Calculated properties

BiSb₃Te₆ (space group Pm, No. 6), 2D sheet, 1-layer slab by PBE+D3(BJ) → formation energy -0.1 eV/atom
(110)-oriented FeCo₂Zn surface (space group P4/mmm, No. 123), slab thickness = 8.1 Å by PBE → mean distance to the nearest neighbour 2.407 Å, distance between the film's outermost nuclei 6.470 Å, shortest distance between two atoms 2.367 Å
Cd₄Se₃Te (space group Pmm2, No. 25) by LDA → theoretical gap between filled and empty levels 0.099 eV
alpha-Ti by PET-OMat-S (machine-learned potential) → volume 17 Å³/atom [experimental value: volume = 17.66 Å³/atom (diffraction)]